Calculated properties

Within r2SCAN meta-GGA, Mn7YO12 (Im-3, no. 204) is found to have a maximum spin magnetic moment on a single atom of 3.950 μB.
Within PBE+U, InZn5Eu5 (P-6m2, no. 187) is found to have a maximum spin magnetic moment on a single atom of 6.780 μB.
Within GGA-PBE, Mn2SeTe (P-6m2) (-1.2% biaxial strain in the (0001) plane) is found to have a maximum spin magnetic moment on a single atom of 3.858 μB, a total energy per atom referenced to zero strain of 2.155 meV per atom and a mean biaxial stress (tension positive) of -1.027 GPa.
TiHf2NbO8 (P2) (+1.5% uniaxial strain along [010]) was studied in HSE06 hybrid DFT, where its maximum spin magnetic moment on a single atom equals 0.779 μB.
Within PBE+U, Cs3Fe2F9 (P63/mmc) is found to have a maximum spin magnetic moment on a single atom of 4.390 μB.
Within r2SCAN meta-GGA, Cu3V2MnO6 (C2/m) is found to have a maximum spin magnetic moment on a single atom of 4.020 μB.
Fe2K2CsO4 (Cmcm, no. 63) was studied in PBE+U, where its maximum spin magnetic moment on a single atom equals 3.720 μB.
Within PBE+U, BiMn2AsO6 (Cmc2_1, no. 36) is found to have a maximum spin magnetic moment on a single atom of 4.620 μB.
Within HSEsol, CsCl-type cobalt monosilicide (Pm-3m, no. 221) is found to have a maximum spin magnetic moment on a single atom of 1.014 μB.
Within GGA-PBE, MnHgTe2 (Cm, no. 8) is found to have a maximum spin magnetic moment on a single atom of 4.645 μB.
Within HSE03, an isolated sheet of manganous chloride (remark: not the ground state) is found to have a maximum spin magnetic moment on a single atom of 4.552 μB.
Within PBE+U, V2ZrCaO8 (I-4m2, no. 119) is found to have a maximum spin magnetic moment on a single atom of 0.000 μB.
Within mBJ, InSbNi2O6 (R3, no. 146) (-3% biaxial strain in the (0001) plane) is found to have a maximum spin magnetic moment on a single atom of 1.749 μB. When InSbNi2O6 (R3) is measured, the ordered moment is 1.89 μB (for Ni, at 1.7 K, by neutron diffraction, on a powder).
Within GGA-PBEsol, VTi2HfO8 (P2/m, no. 10) is found to have a maximum spin magnetic moment on a single atom of 0.949 μB.
Mn4ZnCdO8 (F222, no. 22) (+1.5% biaxial strain in the (001) plane) was studied in GGA-PBEsol, where its maximum spin magnetic moment on a single atom equals 3.064 μB, its total energy per atom referenced to zero strain equals 2.556 meV per atom and its mean biaxial stress (tension positive) equals 2.610 GPa.
Within GGA-PBEsol, Ti2NiMgO6 (R3, no. 146) (at 7.5 GPa) is found to have a maximum spin magnetic moment on a single atom of 1.469 μB.
V3AgBa4O12 (Im-3m, no. 229) was studied in r2SCAN meta-GGA, where its maximum spin magnetic moment on a single atom equals 0.000 μB.
MnLi2N2 (P-3m1, no. 164) (+0.75% uniaxial strain along [1-100]) was studied in LAK, where its maximum spin magnetic moment on a single atom equals 3.109 μB, its total energy per atom referenced to zero strain equals 0.382 meV per atom and its uniaxial stress (+ tensile, − compressive) equals 2.255 GPa.
Rh3Fe2B2C2 (P6_3/mmc, no. 194) was studied in GGA-PBE, where its maximum spin magnetic moment on a single atom equals 0.370 μB.
NiCo7Fe8 (P4/mmm, no. 123) was studied in GGA-PBE, where its maximum spin magnetic moment on a single atom equals 2.821 μB.
Within GGA-PBE, manganous sulfide (Cmc2_1, no. 36) is found to have a maximum spin magnetic moment on a single atom of 4.458 μB. Measurements on MnS (α, Fm-3m) find an ordered moment of 5 μB (for Mn, low temperature, neutron diffraction).
Within GGA-PBE, Al8Co4Hf (I4/mmm, no. 139) is found to have a maximum spin magnetic moment on a single atom of 0.000 μB.
Within PBE+U, Gd3MnGaS7 (P63) is found to have a maximum spin magnetic moment on a single atom of 6.870 μB.
HfNbV2O8 (C2/m) (spins alternating (110) planes) was studied in GGA-PBE, where its maximum spin magnetic moment on a single atom equals 1.387 μB and its total energy referenced to the ferromagnetically initialised calculation equals 93.27 meV per V atom.
Within PBE+U, Tl2NiGaF7 (Imma) is found to have a maximum spin magnetic moment on a single atom of 1.850 μB.
Within SCAN, manganese selenophosphate (C2, no. 5) is found to have a maximum spin magnetic moment on a single atom of 2.959 μB. As measured, MnPSe3 (R-3) has an ordered moment of 4.74 μB (for Mn, 4.2 K, neutron powder diffraction).
Within HSEsol, spinel V2CuS4 is found to have a maximum spin magnetic moment on a single atom of 1.580 μB.
Within DFT-LDA, PtCoRuTa (P4mm, no. 99) (remark: doubtful) is found to have a maximum spin magnetic moment on a single atom of 0.000 μB.
MnCs2O2 (Ibam, no. 72) was studied in r2SCAN meta-GGA, where its maximum spin magnetic moment on a single atom equals 4.290 μB.
Within r2SCAN meta-GGA, α-manganese monotelluride (-1.5% uniaxial strain along [0001]) is found to have a maximum spin magnetic moment on a single atom of 4.241 μB. In the lab, unstrained MnTe (NiAs type, P63/mmc) shows an ordered moment of 5 μB (for Mn).
Within PBE+U, MnK6O4 (P6_3mc, no. 186) is found to have a maximum spin magnetic moment on a single atom of 4.500 μB.
NiFe2MnO6 (P-1, no. 2) was studied in PBE+U, where its maximum spin magnetic moment on a single atom equals 4.240 μB.